Calculated properties

| Compound | Symmetry | System | Functional | Result | experimental value |
|---|---|---|---|---|---|
| tetragonal ScNi2B2C | I4/mmm, tetragonal | - | DFT-PBEsol | volumetric mass density 5.492 g/cc; mean nearest-neighbour distance 1.814 Å; a-axis length 3.348 Å; lattice parameter c 10.57 Å; mean distance between the scandium site and the 4 closest atoms 2.367 Å | a = 3.37, c = 10.703 Å (powder) |
| monoclinic Ni3Ir2PtCu9 | Cm, monoclinic | - | DFT-PBEsol | volumetric mass density 12.25 g/cc; mean nearest-neighbour distance 2.499 Å; a-axis length 4.501 Å; b lattice parameter 7.796 Å; lattice parameter c 10.37 Å; angle between the a and c axes of the conventional cell 98.30 degrees | - |
| trigonal PbMn2F6 | P-31m, trigonal | spins alternating (11-20) planes | DFT-r2SCAN | volumetric mass density 5.148 g/cc; mean nearest-neighbour distance 2.154 Å | - |
| monoclinic Rb3NaAu2P2 | Pm, monoclinic | - | DFT-HSE06 | volumetric mass density 5.066 g/cc; mean nearest-neighbour distance 2.852 Å; a-axis length 6.211 Å; b lattice parameter 6.245 Å; lattice parameter c 6.425 Å; angle between the a and c axes of the conventional cell 104.7 degrees | - |
| NaSnBr3 | P1 | - | rev-vdW-DF2 | volumetric mass density 3.998 g/cc; mean nearest-neighbour distance 2.864 Å; a-axis length 8.568 Å; b lattice parameter 8.574 Å; lattice parameter c 10.26 Å | - |
| monoclinic Ir2Co2RhAl5 | C2/m, monoclinic | - | DFT-PBEsol | volumetric mass density 9.713 g/cc; mean nearest-neighbour distance 2.503 Å; a-axis length 12.45 Å; b lattice parameter 4.148 Å; lattice parameter c 5.097 Å; angle between the a and c axes of the conventional cell 106.0 degrees | - |
| Fe2AgSe2 | I4/mmm | - | DFT-PBEsol | volumetric mass density 7.562 g/cc; mean nearest-neighbour distance 2.537 Å; a-axis length 3.420 Å; lattice parameter c 14.17 Å; mean distance between the silver site and the 12 closest atoms 3.168 Å | - |
| cubic Ba3GeO | Pm-3m, cubic | - | DFT-r2SCAN | volumetric mass density 5.373 g/cc; mean nearest-neighbour distance 2.907 Å; a-axis length 5.368 Å; mean distance between the germanium site and the 12 closest atoms 3.796 Å | - |
| tetragonal Ag2NiSiTe4 | I-42m, tetragonal | - | DFT-r2SCAN | volumetric mass density 6.034 g/cc; mean nearest-neighbour distance 2.555 Å; a-axis length 5.886 Å; lattice parameter c 12.92 Å; mean distance between the nickel site and the 4 closest atoms 2.471 Å | - |
| K2AuCuSe2 | C2/m | - | DFT-PBEsol | volumetric mass density 4.527 g/cc; mean nearest-neighbour distance 2.630 Å; a-axis length 14.72 Å; lattice parameter c 5.160 Å; angle between the a and c axes of the conventional cell 90.69 degrees; mean distance between the potassium site and the 9 closest atoms 3.468 Å | - |
| Ca2LaAuSe4 | Cmmm | - | DFT-HSE06 | volumetric mass density 5.727 g/cc; mean nearest-neighbour distance 2.904 Å; a-axis length 8.051 Å; b lattice parameter 12.39 Å; lattice parameter c 4.255 Å; mean distance between the gold site and the 6 closest atoms 2.974 Å | - |
| orthorhombic B4Al3Sb4As3 | Imm2, orthorhombic | - | DFT-r2SCAN | volumetric mass density 4.879 g/cc; mean nearest-neighbour distance 2.338 Å; a-axis length 3.797 Å; b lattice parameter 3.824 Å; lattice parameter c 39.19 Å; mean distance between the boron site and the 4 closest atoms 2.243 Å | - |